Simulation summary

With r²SCAN+rVV10, we obtain for tetragonal LiBiSiS4 in P4/nbm, tetragonal an atomic volume of 22.2 Å³/atom. With r²SCAN+rVV10, we obtain for hexagonal SrPtBi in P-6m2, hexagonal an atomic volume of 27.5 Å³/atom. With r²SCAN+rVV10, we obtain for Li2V2SeS3 in Pmc21 an atomic volume of 15.4 Å³/atom. As measured, CdVO3 (Pnma) has a volume of 13.39 Å³/atom (diffraction). With r²SCAN+U, we obtain for orthorhombic CdVO3 in Cmcm, orthorhombic an atomic volume of 16.2 Å³/atom. In experiments on TeSeO4 (P1), the volume is 15.14 Å³/atom (diffraction). With r²SCAN+rVV10, we obtain for monoclinic TeSeO4 in Cc, monoclinic an atomic volume of 15.1 Å³/atom. Calculations on rhombohedral MoSi2CN3 in R3m, rhombohedral with r²SCAN yield an atomic volume of 10.9 Å³/atom. With r²SCAN, we obtain for trigonal Fe2Al2SiTe2 in P-3m1, trigonal an atomic volume of 20.6 Å³/atom. With HSE, we obtain for monoclinic yttrium heptatantalate in Pm, monoclinic an atomic volume of 13.3 Å³/atom. With r²SCAN+rVV10, we obtain for orthorhombic Cs2GeCl2F2 in Pnma, orthorhombic an atomic volume of 29.6 Å³/atom. Calculations on Mn2CoSn in Imm2 with r²SCAN yield an atomic volume of 15.1 Å³/atom. With r²SCAN+U, we obtain for MgCrP2O7 in P-1 an atomic volume of 11.0 Å³/atom. With HSE, we obtain for InSBr in P21/c an atomic volume of 31.2 Å³/atom. Calculations on tetragonal ZrCd in P4/mmm, tetragonal with r²SCAN yield an atomic volume of 21.6 Å³/atom. With r²SCAN+U, we obtain for orthorhombic CsNiO2 in Cmce, orthorhombic an atomic volume of 20.5 Å³/atom. With HSE, we obtain for trigonal MgBeMn2Ga4Mo3O16 in P3m1, trigonal an atomic volume of 10.6 Å³/atom. Calculations on rhombohedral Ni2Ge3O8 in R-3m, rhombohedral with r²SCAN+U yield an atomic volume of 10.8 Å³/atom. Calculations on rhombohedral CaAgTiNbO6 in R3, rhombohedral with r²SCAN yield an atomic volume of 11.9 Å³/atom. With r²SCAN, we obtain for cubic ScRh2Al in Fm-3m, cubic an atomic volume of 14.8 Å³/atom. With HSE, we obtain for Cs2WO3(TeO3) in P21/m an atomic volume of 23.0 Å³/atom. With r²SCAN, we obtain for monoclinic bismuth nickelate in P21/c, monoclinic an atomic volume of 12.3 Å³/atom. With r²SCAN, we obtain for Cr2IrB6 in Cmcm an atomic volume of 8.3 Å³/atom. Calculations on hexagonal Ca2AlSiAs in P63mc, hexagonal (spin polarisation off) with HSE yield an atomic volume of 23.9 Å³/atom. Experiment gives CaGa2O4 (P21/c) a volume of 13.29 Å³/atom (diffraction). With PBE0, we obtain for calcium-ferrite-type CaGa2O4 in Pnma an atomic volume of 10.2 Å³/atom. With HSE, we obtain for tetragonal ZnBe3Se4 in P-4m2, tetragonal an atomic volume of 18.5 Å³/atom. With HSE, we obtain for cubic BeS2 in Pa-3, cubic an atomic volume of 14.0 Å³/atom. Calculations on Y3Ga8C6 in P6/mmm with rev-vdW-DF2 yield an atomic volume of 16.9 Å³/atom. Calculations on rhombohedral MgHf(BO3)2 in R-3, rhombohedral with r²SCAN yield an atomic volume of 9.8 Å³/atom. With r²SCANh, we obtain for orthorhombic barium tantalum oxynitride in Pmc21, orthorhombic an atomic volume of 14.1 Å³/atom. Calculations on rhombohedral PbSbPS in R3m, rhombohedral with r²SCAN yield an atomic volume of 26.0 Å³/atom. With r²SCAN, we obtain for monoclinic ThRu4Sb2As10 in C2/m, monoclinic an atomic volume of 19.2 Å³/atom. Calculations on half-Heusler TiRhBi with r²SCAN yield an atomic volume of 20.2 Å³/atom. Calculations on monoclinic Ag2Zn2ThSiO4(AsO4)2 in C2/c, monoclinic with r²SCAN yield an atomic volume of 13.0 Å³/atom.